Computed values

Crystal  Symmetry  Method  Remark  Result  lab value
Ca$_3$LaRhO$_6$  #167  DFT-r2SCAN  -  B/G 3.02; longitudinal elastic wave velocity (v$_l$) 5.75 km/s; S-wave velocity V$_S$ 2.76 km/s; Debye velocity 3.10 km/s; Debye temperature 390 K; κ$_{min}$ 1.1 W/m-K  -
(NH4)2HAsO4  P21/c  r²SCAN with spin–orbit coupling  -  spin splitting of the valence band 0.00 meV; valence-band spin-splitting coefficient α 0.00 eV Å; conduction band spin-splitting energy 0.00 meV; coefficient α of the linear-in-k spin splitting in the conduction band 0.00 eV Å  -
Nb$_3$VIr$_4$  #10  DFT-r2SCAN  -  Nb 4d PDOS at E$_F$ (states/eV/Nb atom) 0.83; V 3d PDOS at E$_F$ (states/eV/V atom) 0.94; Ir 5d PDOS at E$_F$ (states/eV/Ir atom) 0.38  -
V5S6  P-31c  DFT-r2SCAN  -  slope of ln(magnetic moment) vs. ln(volume) 0.70; bulk modulus −V(∂P/∂V) 89.1 GPa  -
Mg$_2$Pd$_2$In  #166  DFT-r2SCAN  -  (ρλ)_max (worst transport axis) 14.8 ×10⁻¹⁶ Ω m²  -
Zr$_{11}$VO$_{24}$  #25  r²SCAN+U shifted to the HSE06 gap  -  index of refraction for a-polarized light (589 nm) 2.21; refractive index n$_b$ at 589 nm 2.21; refractive index at 589 nm for light polarized along c 2.10  -
Ba$_2$Sc$_2$Sb$_2$S  #139  r²SCAN+rVV10  -  magnetic moment per atom 0.17 μB per atom  -
CoPS  P213  DFT-r2SCAN  -  first-order pressure coefficient of the electronic gap 8.7 meV/GPa; calculated volumetric deformation potential of the energy gap -1.38 eV; calculated direct band gap deformation potential ∂E$_g$,dir/∂ln V -1.69 eV; bulk modulus −V(∂P/∂V) 159 GPa  -
Na$_2$HgF$_4$  #141  DFT-r2SCAN  -  mean Bader basin volume V$_{Bader}$ of Na 7.8 Å^3; mean Bader basin volume V$_{Bader}$ of Hg 17.8 Å^3; mean Bader basin volume V$_{Bader}$ of F 15.1 Å^3  -
Sr$_3$Sb$_2$  #164  r²SCAN+rVV10  -  ΔE$_f$ -1.23 eV per atom  -
Nb$_5$Co  #65  DFT-r2SCAN  -  CIELAB lightness 83; a* value 0.00; color parameter b* 4; chroma (C*$_{ab}$) 4  -
InAl2As3  Cc  r²SCAN with spin–orbit coupling  -  r2SCAN gap with SOC 1.67 eV  -
La$_3$Sb$_3$N  #12  r²SCAN+rVV10  -  cell volume per atom 29.1 Å³ per atom  -
(NH$_4$)$_2$Fe$_3$(P$_2$O$_7$)$_2$·2H$_2$O  #14  r²SCAN+U+rVV10 shifted to the HSE06 gap  -  long-wavelength refractive index 1.63; high-frequency dielectric constant ε$_∞$ 2.66; n(589 nm) 1.65; long-wavelength Δn 0.011; birefringence at 589 nm 0.011; Abbe number 62  -
Ni3Se8  R-3  DFT-r2SCAN  -  bulk modulus 62 GPa  -
CaNi$_2$F$_6$  #162  r²SCAN+U  -  μ_0M_s 0.41 T  -
ZrBr3  P63/mcm  r²SCAN+rVV10  -  Br NQCC (absolute value) 75.3 MHz; highest Br NQR frequency 41.0 MHz  -
Nb$_4$CoSi  #124  DFT-r2SCAN  -  mean Bader basin volume V$_{Bader}$ of Nb 16.0 Å^3; mean Bader basin volume V$_{Bader}$ of Co 14.4 Å^3; mean Bader basin volume V$_{Bader}$ of Si 17.0 Å^3  -
Sc$_2$Ir$_3$Al  #65  DFT-r2SCAN  -  interband imaginary permittivity ε″ at 0.5 eV 93; interband imaginary permittivity ε″ at 0.75 eV 76; interband imaginary permittivity ε″ at 1 eV 48; interband imaginary permittivity ε″ at 1.25 eV 35; interband imaginary permittivity ε″ at 1.5 eV 27; interband imaginary permittivity ε″ at 2 eV 17  -
elpasolite Cs$_2$NaErF$_6$  -  r²SCAN shifted to the HSE06 gap  4f levels left out  long-wavelength refractive index 1.50; high-frequency dielectric constant ε$_∞$ 2.25; n(589 nm) 1.51; Abbe number 90; E$_{onset}$ (direct absorption, α = 1/μm) 9.33 eV; calculated absorption onset relative to the band gap 0.03 eV  -
PtO2  R-3m  r²SCAN+rVV10  -  first-order pressure coefficient of the electronic gap -40.7 meV/GPa; calculated volumetric deformation potential of the energy gap 2.43 eV; calculated direct band gap deformation potential ∂E$_g$,dir/∂ln V -0.11 eV; bulk modulus −V(∂P/∂V) 59.6 GPa  PtO2 (Pa-3): bulk modulus = 314 GPa
NiPtNbO6  P42nm  r²SCAN+U  -  Ni 3d PDOS at E$_F$ (states/eV/Ni atom) 0.20; Pt 5d PDOS at E$_F$ (states/eV/Pt atom) 0.75; Nb 4d PDOS at E$_F$ (states/eV/Nb atom) 0.075; O 2p PDOS at E$_F$ (states/eV/O atom) 0.27  -
PrP$_3$O$_9$·3H$_2$O  #174  DFT-r2SCAN  -  per-atom electron population of the occupied O(2p) states 5.0; occupied O 2p band center relative to the valence band maximum -2.88 eV  -
Ba$_6$SrCa$_2$  #69  DFT-r2SCAN  -  magnetic moment per atom 0.05 μB per atom  -